First-principles data

Crystal; Symmetry; Case; measured; Functional; Remark; Result
cubic CdPo; F-43m; -; -; DFT-HSE06; -; formation energy -0.4 eV per atom
trigonal Ba2PbMnO6 (barium lead manganese oxide); P-3m1; uud state; -; SCAN0; -; magnetic moment 0.1 μB per atom
CdZnSSe; P63mc; -2% biaxial strain in the (10-10) plane; -; DFT-HSE06; -; volume 24 Å³ per atom
Cd2Zn3S2Se3; Imm2; -; -; DFT-HSE06; -; calculated band gap 2.0 eV
YI3; P63/m; -; -; DFT-HSE06; doubtful: it relaxed to a cell whose proportions differ from the given one's by over 8%; calculated band gap 3.3 eV
trigonal Ga3SSe2; P3m1; pressure: 8 GPa; -; HSE06+D3; -; volume 20 Å³ per atom
tetragonal AgCd2InS4 (silver cadmium indium sulfide); I-42m; -; -; DFT-PBEsol; -; "hole mass (harmonic mean over directions) 0.248 m_e; shear modulus (Hill average) 16.77 GPa; Young's modulus (Hill average) 46.17 GPa; elastic constant C11 74.75 GPa; elastic constant C12 56.35 GPa"
tetragonal intermetallic LaBi; P4/mmm; pressure: 1.5 GPa; -; DFT-PBEsol; -; volume 30 Å³ per atom
changchengite (BiIrS); -; [001] axis strained uniaxially by -1.2%; -; DFT-HSE06; -; "calculated smallest direct gap 1.784 eV; energy relative to the unstrained cell 2.336 meV/atom; uniaxial stress, positive in tension -3.237 GPa"
tetragonal SSbSc; P4/nmm; [001] axis strained uniaxially by +3%; -; PET-OMat-S (machine-learned potential); -; volume 23 Å³ per atom
hexagonal GeSi; P63mc; -; -; r²SCAN0; -; volume 21 Å³ per atom
C9H5N; P-1; +1.5% biaxial strain in the (001) plane; -; r²SCAN+D3(BJ); doubtful; hole mass (harmonic mean over directions) 2.692 m_e
B8 BaO; -; pressure: 8 GPa; -; DFT-r2SCAN; -; volume 19 Å³ per atom
trigonal NbReS3Se; P3m1; -; -; rVV10; -; magnetic moment 0.1 μB per atom
orthorhombic SrZrO3 (strontium zirconium oxide); Cmcm; -; -; HSE06@PBE; -; calculated band gap 5.4 eV
chalcopyrite AlCuSe2; -; +1% [001] uniaxial strain, lateral dimensions fixed; unstrained AlCuSe2 (I-42d): band gap = 2.67 eV (295 K); vdW-DF3-opt2; -; calculated smallest direct gap 0.879 eV
tetragonal O8SiZr3; I-42m; -; -; vdW-DF2; -; formation energy -3.6 eV per atom
brannerite-type O6V2Zn; -; +3% equibiaxial strain in (010), other strain components zero; unstrained O6V2Zn (C2/m): smallest direct gap = 2.6 eV (powder, diffuse reflectance); DFT-HSE06; -; calculated smallest direct gap 3.808 eV
hexagonal intermetallic TaNbCo4; P63mc; -; -; DFT-PBEsol; -; "density of states within about 0.4 eV of the Fermi level 1.437 states/eV per atom; spin polarisation near the Fermi level -4.57 %; largest spin moment on one atom 0.312 μB"
monoclinic intermetallic Fe2Co7Pt3; Cm; -3% (001) biaxial strain; -; DFT-PBEsol; -; magnetic moment 1.5 μB per atom
tetragonal Gd2CuO4 (gadolinium copper oxide); I4/mmm; -; -; MACE-MPA-0 (machine-learned potential); -; formation energy -2.8 eV per atom
rhombohedral Al4As4B3P3; R3m; [0001] axis strained uniaxially by -0.75%; -; AK13; -; electron effective mass 0.23 electron masses
hexagonal Ta2Cr2AlC3 (tantalum chromium aluminum carbide); P63/mmc; -1% (0001) biaxial strain; -; DFT-r2SCAN; -; magnetic moment 0.4 μB per atom
monoclinic Ge2Se6Te; C2/m; -; -; r²SCAN+rVV10; -; formation energy -0.1 eV per atom
orthorhombic LaAuZn2Si (lanthanum gold zinc silicide); Imm2; -; -; PET-MAD-S 1.6 (machine-learned potential); -; volume 19 Å³ per atom
CaSc2FeO6; R-3; -; -; DFT-r2SCAN; doubtful; calculated band gap 0.7 eV
hexagonal MnWP2 (manganese tungsten phosphide); P63/mmc; -; -; DFT-r2SCAN; doubtful; bulk modulus 156 GPa
trigonal intermetallic Co3AuAl4; P3m1; -; -; rVV10; -; bulk modulus 121 GPa
triclinic C12H12N2Te2; P-1; +3% [001] uniaxial strain, lateral dimensions fixed; -; optB88-vdW; -; calculated band gap 1.3 eV
monoclinic Mg4ZnCdO6 (magnesium zinc cadmium oxide); C2; +2% [010] uniaxial strain, lateral dimensions fixed; -; HSE12; -; calculated smallest direct gap 4.401 eV
rhombohedral Ag2In2SnSb (silver indium tin antimonide); R3m; -; -; DFT-PBEsol; -; formation energy 0.0 eV per atom
rhombohedral BiS3Sb3; R-3m; -1% (0001) biaxial strain; -; r²SCAN+D3(BJ); -; "lattice constant a 4.022 Å; lattice constant c 80.55 Å; density 5.921 g/cm³; mean distance to the nearest neighbour 2.770 Å; shortest distance from S to its first shell of neighbours 2.697 Å; longest distance from S to its first shell of neighbours 2.981 Å"